DFT results

Calculations on NiGe2P3 [Cm] with PBEsol yield a reflectance at 589 nm of 41.72 %, a refractive index at 589 nm of 3.714, an extinction coefficient at 589 nm of 1.808, a refractive index at 193 nm of 1.283 and an extinction coefficient at 193 nm of 2.480.
With r²SCAN, we obtain for Cu₃Ni₂Pd₂Ti [P4mm, No. 99] (at the lattice parameters of MnNi₂Pd₂Cu₃) a density of states within about 0.2 eV of the Fermi level of 0.288 states/eV per atom.
With PBEsol, we obtain for CaRhInSn [Cmc21] (at 2 GPa) an elastic Debye temperature of 273.9 K.
With GFN1-xTB (tight binding), we obtain for silver tetraiodozincate [Aem2, No. 39] a shear modulus (Hill average) of 6.97 GPa, a Young's modulus (Hill average) of 17.90 GPa, a Poisson's ratio (Hill average) of 0.284, a longitudinal speed of sound in a polycrystal of 2.102 km/s and a transverse speed of sound in a polycrystal of 1.155 km/s.
With PBEsol, we obtain for Li3MgPt4Zn4 [Cm] (remark: without LO-TO splitting) a highest zone-center phonon frequency of 428 cm-1.
With r²SCAN, we obtain for Mn₂P₂Ta [I4/mmm, No. 139] (at the lattice parameters of ZrMn₂P₂) a density of states within about 0.2 eV of the Fermi level of 0.896 states/eV per atom.
Calculations on ordered Sn₀.₅Ge₀.₅ [Amm2, No. 38] (-1.5% strain along [100], no Poisson relaxation) with PBEsol yield a computed band gap of 0.00 eV.
With r²SCAN, we obtain for Be₂Cd₃Se₄Te [Imm2, No. 44] a computed smallest direct gap of 1.060 eV.
With LDA, we obtain for In2AgSb [P4/mmm] a volume of 22.9 Å³/atom.
With PBEsol, we obtain for germanium diarsenide [Pa3̄, No. 205] a density of states within about 0.4 eV of the Fermi level of 0.367 states/eV per atom.
Calculations on C₆H₅FN₂ [P1̄, No. 2] with HSE06+D3 yield a computed smallest direct gap of 4.720 eV.
Calculations on Mo4AlGeC2 [P-6m2] (on the lattice of Nb4AlGeC2) with PBEsol yield an elastic constant C33 of 247.0 GPa, an elastic constant C44 of 80.11 GPa, a Poisson's ratio (Hill average) of 0.265, a longitudinal speed of sound in a polycrystal of 5.779 km/s, a transverse speed of sound in a polycrystal of 3.270 km/s and an elastic Debye temperature of 447.2 K.
Calculations on C₃Cr₂Mo₂ [C2/m, No. 12] (ε_[010] = -0.75%, uniaxial) with SevenNet-l3i5 (machine-learned potential) yield a volume of 10.9 Å³/atom.
Calculations on LuV₂ [P6/mmm, No. 191] (at the lattice parameters of UV₂) with HISS yield a computed band gap of 0.00 eV.
Calculations on Fe5Co4Si3 [Imm2] with LDA yield a computed band gap of 0.00 eV.
Calculations on Nb8Co [I4/mmm] with MACE-MPA-0 (machine-learned potential) yield a formation energy of -0.02 eV/atom.
Calculations on C₃H₅Br₅NNb [Pna2₁, No. 33] (at the lattice parameters of C₃H₅Cl₅NNb) with r²SCAN+D3(BJ) yield a lowest optical phonon at the zone centre (negative if imaginary) of 13.85 cm⁻¹.
Calculations on O₆Pb₂ScTa [P2₁/c, No. 14] (P = 6 GPa) with optB88-vdW yield a computed band gap of 2.70 eV.
Calculations on NpF3 [P63/mmc] with HSE06 (remark: doubtful) yield a computed band gap of 0.00 eV.
Calculations on calcium orthogermanate [I4/mmm, No. 139] (P = 16 GPa) with PBEsol yield a volume of 10.7 Å³/atom. Experimentally, Ca2GeO4 (Pnma) at ambient pressure has a volume of 14.46 Å³/atom (295 K, diffraction).
Calculations on Ru3Cu2Co7 [P3m1] with BEEF-vdW yield a density of states within about 0.4 eV of the Fermi level of 1.016 states/eV per atom, a spin polarisation near the Fermi level of -30.85 % and a largest spin moment on one atom of 1.661 μB.
Calculations on Ir₃Ru₃W₂ [P3̄m1, No. 164] with PBEsol yield a bulk modulus of 367 GPa.
Calculations on AlMoNiTa [F4̄3m, No. 216] with vdW-DF-C09 (remark: without LO-TO splitting) yield a highest zone-center phonon frequency of 314 cm-1.
Calculations on ZnNi5 [Cmmm] (-3% uniaxial strain along [100]) with r²SCAN yield a net magnetic moment of 0.42 μB/atom.
With r²SCAN, we obtain for Cu₃IrY₂ [R3̄m, No. 166] a volume of 16.8 Å³/atom.
With PBEsol, we obtain for ordered Sn₀.₁₂₅Ge₀.₈₇₅ [P4̄m2, No. 115] a shear modulus (Hill average) of 39.72 GPa, a Young's modulus (Hill average) of 98.59 GPa, an elastic constant C11 of 120.4 GPa, an elastic constant C12 of 26.33 GPa, an elastic constant C13 of 43.44 GPa and an elastic constant C33 of 103.8 GPa.
Calculations on AsCuK₂PRb₃ [R3̄m, No. 166] (ordering with R3̄m symmetry, 100% of pairs unlike) with r²SCAN (remark: doubtful) yield a hole mass (harmonic mean over directions) of 1.495 m_e.
With PBEsol, we obtain for Tl₆Zr [Fm3̄m, No. 225] (at the lattice parameters of ZrIn₆) (remark: doubtful) a density of states within about 0.2 eV of the Fermi level of 0.438 states/eV per atom.
With r²SCAN, we obtain for FeCo3Ge [Cmcm] a volume of 11.5 Å³/atom.
Calculations on HfMoS₆Zr [P3̄1c, No. 163] with HSE06+D3(BJ) (remark: doubtful: the cells may be in different spin or electronic states, so their differences needn't come from the stated change) yield a net magnetic moment of 0.22 μB/atom.
With MS2, we obtain for LuN₂Y [P3̄m1, No. 164] a computed band gap of 0.20 eV.
With PBEsol, we obtain for Sn3Ge3Se5Te [P3m1] a volume of 24.6 Å³/atom.